Computed values

crystal  symmetry  system  theory  remark  result  lab value
Sc2InAlO6  #187  -  SevenNet-l3i5 (machine-learned potential)  -  formation energy -2.80 eV/atom  -
rock-salt GeSe  Fm-3m  -  DFT (LDA)  -  volume 21.0 Å³/atom  GeSe (Pnma): volume = 22.91 Å³/atom (diffraction)
YCr3Fe9  #44  -  DFT-PBE  -  volume 12.5 Å³/atom  -
BaPbFeBiO6  #216  spins alternating (111) planes  DFT-PBE  -  largest spin moment on one atom 2.380 μB  -
Ge4SSe2Te  Pm  -1% biaxial strain in the (001) plane  rev-vdW-DF2  -  mean electron effective mass 0.23 m_e  -
NbN  #225  -  SevenNet-l3i5 (machine-learned potential)  -  formation energy -0.90 eV/atom  NbN (phase not stated): formation enthalpy = -59 kcal/mol, or -1.28 eV/atom (298 K)
SnGeTe2  R3m  -1% biaxial strain in the (0001) plane  DFT-PBEsol  -  strain normal to the (0001) plane 1.047 %  -
WVSe4  #14  no spin  DFT-PBEsol  -  density of states within about 0.4 eV of the Fermi level 0.726 states/eV per atom; energy relative to the ferromagnetic start 50.71 meV per V atom  -
Pb2HfTiO6  #123  -  mBJ  -  hole mass (harmonic mean over directions) 0.542 m_e  -
Al3B5N8  Pm  -  hybrid DFT (HSE06)  -  calculated smallest direct gap 3.246 eV  -
ZrCl4  #13  -3.6% biaxial strain in the (001) plane  HSE06@PBE  -  calculated smallest direct gap 5.166 eV  -
Ba3In2O5F2  I4/mmm  -  LAK  -  formation energy -2.89 eV/atom  -
GeSi7  #115  -1% biaxial strain in the (001) plane  DFT-PBE  -  lowest optical phonon at the zone centre (negative if imaginary) 100.7 cm⁻¹  -
BaSrZr2O6  #123  +0.8% uniaxial strain along [100]  DFT-PBEsol  doubtful  hole mass (harmonic mean over directions) 1.229 m_e  -
Ta2O5  Pmm2  -1.2% uniaxial strain along [010]  DFT-PBEsol  -  hole mass (harmonic mean over directions) 1.872 m_e; energy relative to the unstrained cell 1.371 meV/atom; uniaxial stress, positive in tension -3.021 GPa  -
In4P3Sb  Amm2  +2.4% uniaxial strain along [010]  DFT-PBE  -  lattice constant a 4.327 Å; lattice constant b 8.889 Å; lattice constant c 12.12 Å; density 4.801 g/cm³; mean distance to the nearest neighbour 2.629 Å; shortest distance from P to its first shell of neighbours 2.589 Å  -
Ge2SSe  Pmn21  +0.8% biaxial strain in the (010) plane  HSE06@PBE  -  calculated smallest direct gap 1.591 eV  unstrained Ge2SSe (alloy, Pnma): smallest direct gap = 1.38 eV (polarised absorption and photoreflectance)
TiGeSi2N4O2  #1  +2% uniaxial strain along [010]  PET-OMAD-S (machine-learned potential)  -  energy relative to the unstrained cell 2.325 meV/atom; uniaxial stress, positive in tension 2.897 GPa  -
PtAg3  #65  -  revPBE  -  volume 17.7 Å³/atom  -
Ga2AlN3  #44  -  PBE+D3(BJ)  -  calculated band gap 2.26 eV  Ga2AlN3 (alloy, P63mc): band gap = 4.09 eV (film, photoluminescence peak)
RuCoNiAl6  P-3m1  P-3m1 order with 33% unlike pairs  SCAN  doubtful: it includes the strain energy of another functional's geometry  energy relative to the P3m1 order -0.368 meV/atom  -
SrMg2  #227  -  DFT (r2SCAN)  -  calculated band gap 0.00 eV  -
TaW7  C2/m  -2.25% biaxial strain in the (001) plane, other dimensions held  DFT-PBE  -  calculated band gap 0.00 eV  -
SnSi3C2Ge2  #25  -  PW91  -  density of states within about 0.2 eV of the Fermi level 0.228 states/eV per atom  -